{"compound": "tetragonal SnSmO", "space_group": "P4/nmm, no. 129", "system": "on the lattice of LuSnO", "method": "MACE-MPA-0 (machine-learned potential)", "shear modulus (Hill average) [GPa]": 29.00, "Young's modulus (Hill average) [GPa]": 79.70, "elastic constant C11 [GPa]": 147.3, "elastic constant C12 [GPa]": 83.31, "elastic constant C13 [GPa]": 78.92, "elastic constant C33 [GPa]": 174.2}
{"compound": "triclinic C4H5N3O2", "space_group": "P1, no. 1", "system": "at 3 GPa", "expt.": "C4H5N3O2 (P1) at ambient pressure: volume 9.69 Å³/atom (105 K, diffraction)", "method": "optPBE-vdW", "remark": "doubtful: it relaxed to a cell whose proportions differ from the given one's by over 8%", "volume [Å³/atom]": 8.4}